DFT results

Heusler FeCo2In in Fm-3m was studied in r²SCAN, where its volume equals 13 Å3/atom. In the lab, it shows a volume of 11.67 Å³/atom (diffraction).

Within MVS, Ga$_4$Mn in Im$\bar{3}$m (remark: not the ground state) is found to have a density of states within about 0.2 eV of the Fermi energy of 0.365 states/eV per atom, a spin polarization near the Fermi level of 70.97 % and a maximum atom-resolved spin moment of 1.112 μB. In experiments on it, the ordered moment is 0.8 μB (for Mn, at 1.5 K, by neutron powder diffraction, on a polycrystal).

Within r²SCAN, Pd$_3$RuGe$_2$Si$_2$ in P4mm ((001) biaxial strain, ε = +0.75%) is found to have a magnetization M of 0.1 μB/atom.

InCuAuNi in F$\bar{4}$3m was studied in HSE, where its theoretical E$_g$ equals 0.0 eV.

AsO (arsenic monoxide) in Cmc2$_1$ (pressure: 4.5 GPa) was studied in HSE12s, where its theoretical E$_g$ equals 0.0 eV.

Within GGA-PBEsol, KLi2Pb2Cl8 in P-1 is found to have a density of states within about 0.4 eV of the Fermi energy of 0.223 states/eV per atom.

Within GGA-PBEsol, Rh$_4$Ti$_4$Sb$_3$As in P$\bar{4}$3m is found to have a hole effective mass (harmonic mean over directions) of 0.669 mₑ.

Within MACE-MPA-0 (machine-learned potential), NiIr$_3$ in R$\bar{3}$m is found to have an E$_f$ of 0.0 eV per atom.

TaLiSe$_3$ in R3c was studied in GGA-PBEsol, where its theoretical lowest direct bandgap equals 0.705 eV.

Within HSE06+D3, Al$_2$ScCu$_3$Se$_6$ in C2 is found to have a crystal density of 4.728 g/cm³, an average nearest-neighbor distance ⟨d$_{NN}$⟩ of 2.448 angstrom, an a of 12.34 angstrom, a lattice constant b of 5.714 angstrom, a c of 7.930 angstrom and a lattice angle β of the conventional cell of 106.5 °.

Sr$_4$OSe$_3$ in P4/mmm was studied in r²SCAN-L, where its m$_e$* equals 0.48 mₑ.

Within GAM, Al$_2$Cu$_3$CoHf$_2$ in P3m1 (+1.6% uniaxial strain parallel to [11$\bar{2}$0]) is found to have a density of states within about 0.2 eV of the Fermi energy of 0.587 states/eV per atom, a strain-induced change in total energy of 2.177 meV/atom and a uniaxial normal stress (compression negative) of 3.045 GPa.

Within GGA-PBEsol, Sn$_2$In$_2$Cu$_5$ in P$\bar{3}$m1 (pressure: 0.5 GPa) is found to have a crystal density of 7.863 g/cm³, an average nearest-neighbor distance ⟨d$_{NN}$⟩ of 2.486 angstrom and a ⟨d$_{NN}$⟩ (Cu site, 6-fold coordination) of 2.584 angstrom.

In$_3$Au$_2$Co$_6$Pd in P3m1 was studied in GGA-PBEsol, where its crystal density equals 11.09 g/cm³, its average nearest-neighbor distance ⟨d$_{NN}$⟩ equals 2.471 angstrom, its a equals 4.211 angstrom, its c equals 11.68 angstrom and its average distance from the Co site to the atoms in its nearest-neighbour shell equals 2.690 angstrom.

BiMgTlI$_6$ in P312 was studied in optB88-vdW, where its G$_{VRH}$ equals 5.09 GPa, its aggregate Young's modulus Y (VRH) equals 14.19 GPa, its C$_{11}$ equals 33.63 GPa, its C$_{12}$ equals 21.96 GPa and its C$_{13}$ equals 16.65 GPa.

Within HSE, La3Pb7 in Cmmm is found to have a density of states within about 0.2 eV of the Fermi energy of 0.398 states/eV per atom.